{"compound": "Hg3Se4Zn", "space_group": "R3m", "system": "(11-20) in-plane biaxial strain of +2%", "method": "DFT-HSE06", "energy relative to the unstrained cell [meV/atom]": 6.117, "mean in-plane stress, positive in tension [GPa]": 1.718}
{"compound": "AlAsOZn", "space_group": "Pca21", "method": "PBEsol0", "volume [Å³/atom]": 16}
{"compound": "CdSe4Zn3", "space_group": "P-4m2", "system": "(110) in-plane biaxial strain of +1.5%, no out-of-plane cell relaxation", "experiment": "CdSe4Zn3 (alloy, F-43m): band gap 2.46 eV (film, 15 K, photoluminescence)", "method": "DD-r2SCANH", "calculated smallest direct gap [eV]": 2.207}
{"compound": "In3GaP2As2", "space_group": "Amm2", "system": "+1.12% shear strain between [100] and [010]", "method": "DFT-PBEsol", "remark": "doubtful: the gap is so narrow that the bands may be crossed or inverted", "calculated band gap [eV]": 0.0}